Simulation summary

OFR2 gives MoSrF$_6$ in C2/m (+1.5% (100) biaxial strain) a net magnetic moment μ of 0.25 μB per atom.
hybrid DFT (HSE06) predicts that L12 Pt$_3$Mn (-1% (111) biaxial strain) has a net magnetic moment μ of 1.26 μB per atom. Experiment gives unstrained Pt3Mn (Pm-3m) a saturation moment per atom of 1.01 μB.
SOGGA gives NbIrCo4 in F-43m a net magnetic moment μ of 0.90 μB per atom.
DFT (r2SCAN) predicts that Al$_2$MnTe$_4$ in I$\bar{4}$2m (applied [001]–[110] shear of +3.38%) has a net magnetic moment μ of 0.00 μB per atom.
optB86b-vdW+SOC gives Al$_4$CoAg$_3$ in P4/mmm a net magnetic moment μ of 0.07 μB per atom.
r2SCAN+rVV10 gives Ir$_4$Fe in R$\bar{3}$m a net magnetic moment μ of 0.62 μB per atom.
HISS predicts that NiLaO$_4$ in P$\bar{1}$ (uniaxially strained by +1% along [001]) has a net magnetic moment μ of 0.17 μB per atom.
TM gives FePt$_2$Ni in P4/mmm a net magnetic moment μ of 1.22 μB per atom.
rVV10 gives TiPtTe$_3$S in P3m1 a net magnetic moment μ of 0.04 μB per atom.
DFT (PBEsol) gives Pt$_2$Co$_3$Fe in P2/m a net magnetic moment μ of 1.41 μB per atom.
DFT (r2SCAN) gives Al$_2$Fe$_7$ in P$\bar{3}$m1 (+2.4% (0001) biaxial strain) a net magnetic moment μ of 1.96 μB per atom.
SOGGA predicts that MnIr2Al3 in P4/mmm has a net magnetic moment μ of 0.26 μB per atom.